Calculated properties

With r²SCAN+rVV10, we obtain for the (101) surface of NaLiMgSiTe4 (Pc) an E_surf of 0.35 J m⁻².
In experiments on SrCu2O2 (I41/amd), the band gap is 3.3 eV (tetragonal, direct). Calculations on the strontium copper oxide SrCu2O2 (I41/amd, No. 141) with HSE06 hybrid DFT yield a theoretical bandgap of 3.14 eV.
With r²SCAN+rVV10, we obtain for the Rb-Ni-In compound Rb3Ni3In5 (P-6m2, No. 187) a ρ of 4.26 g/cc, an E_compound − E_competing phases of 27 meV/atom, an E_coh of 2.94 eV per atom and a DOS at EF of 0.38 per eV per atom.
With HSE06 hybrid DFT, we obtain for the yttrium magnesium tantalum oxide YMg2TaO6 (Pc, No. 7) a theoretical bandgap of 5.95 eV.
Experimentally, Cu2GeS3 (Cc) has a band gap of 1.59 eV (exciton photoluminescence). With HSE06 hybrid DFT, we obtain for Cu2GeS3 (Cmc21) a theoretical bandgap of 0.54 eV.
With DFT (PBEsol), we obtain for a (010)-oriented surface of lanthanum vanadium oxide LaV3O9 (Pna21, No. 33) a valence band maximum below the vacuum level of 8.55 eV.
With r2SCAN meta-GGA, we obtain for a (111)-oriented surface of cobalt chromium germanide Co2CrGe (Fm-3m, No. 225) an E_surf of 2.53 J m⁻².
Calculations on the lutetium iron oxide Lu2Fe3O7 (Pnnm, No. 58) with r2SCAN meta-GGA yield a total magnetic moment per atom of 0.00 μ_B/atom.
With r2SCAN meta-GGA, we obtain for the (111) surface of Cs2SiF6 (Fm-3m) an E_surf of 0.12 J m⁻².
Calculations on the W-Ir-Bi compound WIr4Bi (I4/mmm, No. 139) with r2SCAN meta-GGA yield a ΔHf of -0.18 eV per atom.
With r²SCAN+rVV10, we obtain for Na8Au2Te5Cl30 (P-1) a modulus of elasticity in shear of 6 GPa and a Young's modulus of 16 GPa.
With r2SCAN meta-GGA, we obtain for a (130)-oriented surface of barium nickel germanide Ba2NiGe2 (Cmmm, No. 65) (non-spin-polarized) an E_surf of 0.60 J m⁻².
As measured, Mg2GeSe4 (orthorhombic, Pnma) has a band gap of 2.02 eV (single crystal). Calculations on Mg2GeSe4 (I-4) with HSE06 hybrid DFT yield a theoretical bandgap of 2.61 eV.
With r2SCAN meta-GGA, we obtain for a (010)-oriented surface of tin silicide SnSi9 (Imm2, No. 44) an E_surf of 1.49 J m⁻².
With HSE06 hybrid DFT, we obtain for Ag2Al6AsP3S4 (P2/m) a p-type Fermi surface complexity factor calculated with the HSE06 hybrid functional of 2.3, a smallest principal hole effective mass (HSE06) of 0.22 m_0, a largest principal hole effective mass (HSE06) of 17.14 m_0, a minimum vertical separation between the two highest valence bands near the VBM (HSE06) of 0.01 eV, an assured HSE06 complexity factor for holes of 2.3 and an assured HSE06 hole DOS effective mass of 1.00 m_0.
With r2SCAN meta-GGA, we obtain for a (001)-oriented surface of cobalt palladium tin telluride CoPd2Sn3Te3 (Pca21, No. 29) (slab: large) a meta-GGA (r2SCAN) adsorption energy for *F of -0.32 eV.
With r²SCAN+rVV10, we obtain for Mg8Se2S5Cl2 (Immm) a ΔHf of -1.72 eV per atom.
Calculations on the Rh-Pb-Bi compound RhPbBi (Fmmm, No. 69) with r2SCAN meta-GGA yield a mean atomic volume of 22.7 Å^3/atom.
With r2SCAN meta-GGA, we obtain for Li6Cu4MgZn4Si5S20 (I-4) a total magnetic moment per atom of 0.00 μ_B/atom.
With r2SCAN meta-GGA, we obtain for Tl2HfO3 (Cmcm) a ρ of 9.44 g/cc, an E_compound − E_competing phases of 143 meV/atom and an E_coh of 5.27 eV per atom.
With r2SCAN meta-GGA, we obtain for the gallium aluminum antimonide GaAlSb2 (I-42d, No. 122) a r2SCAN high-frequency relative permittivity of 12.19.
Calculations on a (221)-oriented surface of Ti-Ta-Al compound TiTaAl2 (P4/mmm, No. 123) with r2SCAN meta-GGA yield a work function φ of 4.15 eV.
Calculations on InAl4Sb4As (R3m, No. 160) with r²SCAN+rVV10 yield a ΔHf of -0.27 eV per atom.
Calculations on GaReO5 (I-4) with r2SCAN meta-GGA yield a total magnetic moment per atom of 0.00 μ_B/atom.